Computed values

C (R-3m, #166), 2D sheet, number of layers: 2
functional: rVV10
electron work function: 4.30 eV
measured: C (graphene, P63/mmc): work function 4.34 eV (monolayer, film)

MoO3-II (P21/m, #11), 2D sheet, 1-layer
functional: SCAN
remark: doubtful: it includes the strain energy of another functional's geometry
enthalpy of formation: -2.08 eV atom⁻¹

(001)-oriented rutile-type SiO2 surface, d_slab = 6.7 Å
functional: PBEsol
CBM depth below vacuum: 4.54 eV
measured: SiO2 (phase not stated): electron affinity 0.9 eV

rock-salt AlAs (Fm-3m, #225), Cd substitutional on Al, 1-in-16 replacement
functional: PBEsol
energy of substitution: 0.72 eV

IrSi2 (Fm-3m)
functional: r²SCAN
enthalpy of formation: -0.54 eV atom⁻¹

Pb2SnSSe2 (P3m1)
functional: PET-MAD-S 1.6 (machine-learned potential)
enthalpy of formation: -0.59 eV atom⁻¹

ZrSiO4 (F-43m, #216), B substitutional on Si, 1-in-4 replacement
functional: PBEsol
a-axis lattice constant: 8.149 Å
average nearest-neighbor distance at the 4-coordinate dopant site: 1.462 Å
relative change in volume per atom: -3.689 %

(0001)-oriented SrCd2As2 surface (P-3m1, #164), d_slab = 7.3 Å
functional: PBEsol
γ_surf: 0.52 J/m²

HfZrTi2O8 (Cmm2), V substituting for Ti (site 1 of 2), 25% V
functional: B3LYP+D3(BJ)-ATM
calculated E_gap (HOMO-LUMO): 2.955 eV
net spin magnetization integrated over the cell: 1 Bohr magnetons
max. atomic spin moment ms: 0.810 Bohr magnetons

(111)-oriented L12 PdPt3 surface, d_slab = 11.4 Å
functional: LDA (VWN)
DOS within ~0.2 eV of EF: 2.018 states/eV per atom

HfZrN2 (P-6m2, #187), neutral Zr vacancy, 36 atoms per supercell
functional: r²SCAN
DOS within ~0.4 eV of EF: 0.243 states/eV per atom

GaAl2N3 (Cmc21, #36), Hg substitutional on Ga, 1-in-4 replacement
functional: PBE
energy of substitution: 5.26 eV

Al2BP3 (I-4m2, #119)
functional: PBEsol
volume: 17.3 Å3/atom

Ga2AlBP4 (Cm)
functional: HSE06
calculated Eg: 1.62 eV

FeB (Pnma, #62)
functional: PBEsol
net spin moment: 0.56 μB/atom
measured: saturation moment per atom 0.56 μB (FeB type, bulk magnetic measurements)

TiNb3C2N2 (P-6m2, #187)
functional: r²SCAN
lowest optical-branch frequency at the BZ center (negative for an imaginary mode): 106.7 1/cm